First-principles data

According to PBEsol, rhombohedral Cu3InO2 [R-3m, #166] has an electronic DOS in a window of about ±0.4 eV centered on the Fermi energy of 0.120 states/eV per atom.
At the r²SCAN level, cubic ordered Hf0.75Zr0.25N [Pm-3m, #221] shows an electronic DOS in a window of about ±0.4 eV centered on the Fermi energy of 0.305 states/eV per atom and a mixing energy relative to HfN and ZrN in the Fm-3m structure of 3.327 meV/atom.
At the PBEsol level, the (110) surface of diamond cubic Si [Fd-3m] (9.6 Å film, hydrogen-capped) shows a nucleus-to-nucleus film thickness excluding hydrogen atoms of 7.652 angstrom and a shortest distance between non-H atoms of 2.343 angstrom.
According to LDA, an isolated sheet of monoclinic TaHfSe4 [P2/m, #10] (2 layers) has an electronic DOS in a window of about ±0.2 eV centered on the Fermi energy of 0.400 states/eV per atom.
According to PBEsol, Si7CGe6 [R3m] has an electronic DOS in a window of about ±0.4 eV centered on the Fermi energy of 0.083 states/eV per atom.
As measured, ZrBaO3 (Pm-3m) has a band gap of 5.0 eV (perovskite, powder, optical spectroscopy). According to PBEsol, cubic ZrBaO3 [Pm-3m, #221] has a calculated max. energy gap near EF of 3.174 eV and a calculated E_LUMO − E_HOMO of 3.174 eV.
According to PBE, tetragonal NiCoSi4(100) [P4/nmm, #129] (3.8 Å film) has a work function of 4.52 eV.
At the MACE-MPA-0 (machine-learned potential) level, a neutral Ge vacancy (site 4 of 4) in SnSi3Ge4 [P3m1] (32-atom cell, from the pure elements) shows a formation enthalpy of 2.63 eV.
At the PBEsol level, a neutral Sn antisite on the Ge site (next to 3 Ge and 1 Sn) in trigonal SnGe4Si [P3m1, #156] (24-atom cell) shows an electronic DOS in a window of about ±0.4 eV centered on the Fermi energy of 0.084 states/eV per atom.
At the EAM (force field) level, a (101) slab of tetrataenite (FeNi) (4.1 Å film) shows a specific surface energy of 1.75 J m⁻².
According to LDA, a neutral single vacancy in Al (27-atom cell) (remark: doubtful) has an electronic DOS in a window of about ±0.4 eV centered on the Fermi energy of 0.369 states/eV per atom.
At the PBEsol level, orthorhombic ordered PtGe0.5Si0.5(100) [Pmn21, #31] (7.3 Å film) shows an electronic DOS in a window of about ±0.2 eV centered on the Fermi energy of 0.409 states/eV per atom.
According to PBEsol, the (110) surface of HfSnS4 [Imma] (10.3 Å film) has a specific surface energy of 0.42 J m⁻².
According to PET-MAD-S 1.6 (machine-learned potential), a sheet of Pt4Se7Te [Cm] (1 layer) (remark: doubtful: it includes the strain energy of another functional's geometry) has a formation energy from the elements of -0.42 eV per atom.
At the MACE-MPA-0 (machine-learned potential) level, Sn-site Sb in rhombohedral ordered Sn0.5Ge0.5 [R-3m, #166] (1 in 14) shows an energy of substitution of 0.08 eV.
At the r²SCAN+rVV10 level, hexagonal Co6MoTi [P-6m2, #187] shows an electronic DOS in a window of about ±0.4 eV centered on the Fermi energy of 0.886 states/eV per atom.
According to HSE06, Mg-site Ag in rhombohedral PbMgO3 [R3c, #161] (25% Ag) (remark: doubtful: the step to a band edge, which was taken from another method's bands, may not hold here) has a calculated max. energy gap near EF of 0.758 eV.
At the PBEsol level, the (100) surface of TiNiSi2 [Pmn21] (3.8 Å film) shows an electronic DOS in a window of about ±0.2 eV centered on the Fermi energy of 0.612 states/eV per atom.
In the lab, GaS (P63/mmc) shows an ionisation energy of 6.5 eV. According to r²SCAN+D3(BJ), an isolated sheet of β-GaS [P63/mmc, #194] (1 layer) has an ionization potential of 6.52 eV.
At the PBE level, ε-TiH2(101) [I4/mmm, #139] (5.0 Å film) shows an electronic DOS in a window of about ±0.2 eV centered on the Fermi energy of 0.670 states/eV per atom.
According to r²SCAN, Zr substituting for Hf in C15 HfZn2 [Fd-3m] (1 in 8) (remark: doubtful) has an electronic DOS in a window of about ±0.4 eV centered on the Fermi energy of 0.864 states/eV per atom.
At the PBE+D3(BJ) level, Zn substituting for Ga (site 1 of 3) in InGa3Te4 [P3m1] (1 in 12) (remark: doubtful) shows a net spin magnetisation per cell of 0.490 Bohr magnetons and a maximum local spin moment of 0.016 Bohr magnetons.
According to MACE-MPA-0+D3(BJ) (machine-learned potential), a neutral vacancy on the S sublattice (next to 1 Hf and 2 Ti) in a sheet of TiZrHf2S8 (36-atom cell, from the pure elements) has a formation enthalpy of 2.01 eV.
At the WC level, a thin film exposing the (001) face of NiMo (about 11 Å thick ({001} on the underlying tetragonal axes), with Nb for the outermost Mo) shows an electronic DOS in a window of about ±0.2 eV centered on the Fermi energy of 1.196 states/eV per atom and a maximum local spin moment of 0.000 Bohr magnetons.
According to r²SCAN+D3(BJ), monoclinic AlGa2InP4 [C2, #5] (remark: doubtful: it includes the strain energy of another functional's geometry) has a formation energy from the elements of -0.51 eV per atom.
According to LDA, monoclinic ordered Ga0.75Al0.25N(010) [Cm, #8] (6.3 Å film) has an electron affinity χ of 3.97 eV.
At the r²SCAN level, hexagonal CuAl(11-20) [P-6m2, #187] (13.8 Å film) (remark: doubtful: the k-mesh, or the interpolation on it, may be too coarse) shows a specific surface energy of 1.19 J m⁻².
According to PBE, orthorhombic Li2CPN [Fmm2, #42] (remark: doubtful: it includes the strain energy of another functional's geometry) has a mixing energy relative to Li2CN2 and Li2CP2 in the I4/mmm structure of 60.75 meV/atom.
According to TPSS, monoclinic GaBi2SbTe6 [Cm, #8] has an electronic DOS in a window of about ±0.4 eV centered on the Fermi energy of 0.333 states/eV per atom.
According to PBEsol, Ti4Al2BC [P-3m1] has an electronic DOS in a window of about ±0.4 eV centered on the Fermi energy of 0.570 states/eV per atom.
At the PBE+D4+SOC level, an isolated sheet of beta-InSe (2 layers) shows an ionization potential of 5.64 eV.
At the HSE06 level, tetragonal InSc2YN4 [I-4m2, #119] shows a calculated max. energy gap near EF of 1.793 eV and a calculated E_LUMO − E_HOMO of 1.793 eV.